crystal	symmetry	case	method	remark	result	experiment
Ru5Rh	R32	(10-10) surface, 6.7 Å film	GGA-PBEsol	-	density of states within about 0.2 eV of the Fermi energy 1.360 states/eV per atom	-
trigonal AuCu5Sn6	P-3m1	antimony-for-tin substitution (site 2 of 3), Sb doping level: 16.7%	SCAN	-	density of states within about 0.4 eV of the Fermi energy 0.335 states/eV per atom	-
Cd2Hg2Se3Te	P3m1	As substituting for Se (next to 1 Cd and 3 Hg), 1 in 12	HSE	-	substitution energy E_sub 1.66 eV	-
FePt4Zn	P4/mmm	(110) surface, 5.8 Å film	r²SCAN	doubtful: it includes the strain energy of another functional's geometry	surface energy γ 2.07 J/m^2	-
tetragonal Ta5W4Pd	P4/mmm	(110) slab, thickness t = 9.1 Å	PET-MAD-S 1.6 (machine-learned potential)	-	surface energy γ 2.85 J/m^2	-
hexagonal CaPtGe	P-62m	(10-10) slab, thickness t = 12.1 Å	r²SCAN	-	density of states within about 0.2 eV of the Fermi energy 0.418 states/eV per atom	-
RuS	-	neutral ruthenium-site vacancy in a sheet, 36-atom simulation cell	HSE	-	density of states within about 0.4 eV of the Fermi energy 0.214 states/eV per atom	-
Heusler NbCo2Ga	-	(110) slab, thickness t = 6.2 Å	GGA-PBEsol	-	calculated VBM–CBM gap 0.00 eV	-
ScOBr	-	neutral antisite scandium on the bromine sublattice in a sheet, 24-atom simulation cell	HSE	doubtful	ionization potential (IP) 2.96 eV	-
hexagonal RhZn2Ga	P63/mmc	-	GGA-PBEsol	-	formation enthalpy -0.33 eV atom⁻¹	-
tetragonal Ir3Pt	P4/mmm	(110) slab, thickness t = 3.8 Å	GGA-PBEsol	-	electron work function 5.85 eV	-
tetragonal Co2B	I4/mcm	-	r²SCAN	-	density of states within about 0.4 eV of the Fermi energy 0.645 states/eV per atom; spin polarization near EF -60.47 %; maximum local spin moment 1.444 μ_B	ordered moment = 0.8 μB (tetragonal CuAl2-type, for Co)
alpha-CuI2O6	-	-	HISS	doubtful	calculated width of the largest electronic gap close to EF 4.512 eV	-
tetragonal Ti2Ni2Al	P4/mbm	(101) slab, thickness t = 9.6 Å	vdW-DF-cx	doubtful: it includes the strain energy of another functional's geometry	surface energy γ 2.60 J/m^2	-
Al8As3Sb5	Pm	neutral Al vacancy (site 4 of 6), 64-atom cell, from the pure elements	r²SCAN	-	formation energy 3.27 eV	-
Fe7Co2	P-3m1	(0001) surface, 7.3 Å film	PET-OMat-S (machine-learned potential)	-	surface energy γ 2.85 J/m^2	-
Pd4Cu3Ga2	-	(10-10) slab, slab thickness of about 7 Å, indexed in the ordered cell, Cu atoms nearest the surface replaced with Mn	GGA-PBEsol	-	mean NN distance 2.520 Å; out-of-plane distance between the outermost atoms 5.883 Å; first-neighbor distance from a substitutional site to the film's host atoms 2.509 Å	-
monoclinic AmI2	P21/c	bromine-for-iodine substitution (3-fold site), 1/16 substitution	r²SCAN	-	total spin moment ms of the cell 56 μ_B; maximum local spin moment 6.750 μ_B	-
orthorhombic Rb2TeSe2	Cmc21	-	GGA-PBEsol	-	compression modulus 19 GPa	-
rhombohedral ordered MgSe0.5Te0.5	R3m	(11-20) slab, thickness t = 15.3 Å	revTPSS	-	ionization potential (IP) 5.78 eV	-
triclinic Ag3MnP2O8	P-1	neutral antisite manganese on the phosphorus sublattice, 42-atom simulation cell, with respect to the elemental phases	GGA-PBEsol	-	formation energy 3.29 eV	-
ScAgTe2	P-3m1	-	SOGGA	doubtful: it includes the strain energy of another functional's geometry	formation enthalpy -0.73 eV atom⁻¹	-
tetragonal Y5PtAu4	P4/mmm	(110) slab, thickness t = 10.0 Å	HSE	-	electron work function 3.27 eV	-
Sn2TiTe3Se3	P1	-	mBEEF	-	density of states within about 0.4 eV of the Fermi energy 0.506 states/eV per atom	-
MgYZn	P31m	Al substituting for Mg, 1 in 9	vdW-DF3-opt2	-	density of states within about 0.4 eV of the Fermi energy 0.714 states/eV per atom	-
hexagonal Mo2Ga2C	P63/mmc	iridium-for-molybdenum substitution, 1/16 substitution	HISS	-	density of states within about 0.4 eV of the Fermi energy 0.290 states/eV per atom	-
orthorhombic IrNi6Cu2Ag3	Immm	-	optPBE-vdW	-	magnetic moment 0.15 μ_B/atom	-
tetragonal ordered BeSe0.5Te0.5	I-42d	(110) slab, thickness t = 7.6 Å	WC	-	electron affinity (EA) 1.95 eV	-
cubic HfSb	P213	-	mBEEF	-	cell volume per atom 21.3 Å3/atom	-
monoclinic Cs2Zn2STe2	C2/m	-	GGA-PBEsol	-	cell volume per atom 32.8 Å3/atom	-
hexagonal ordered Rb0.5K0.5ScS2	P-6m2	lutetium-for-scandium substitution, 1/8 substitution	HSE	doubtful: it includes the strain energy of another functional's geometry	substitution energy E_sub -0.28 eV	-
orthorhombic K2AuCoO4	Amm2	-	SevenNet-0+D3(BJ) (machine-learned potential)	-	cell volume per atom 18.8 Å3/atom	-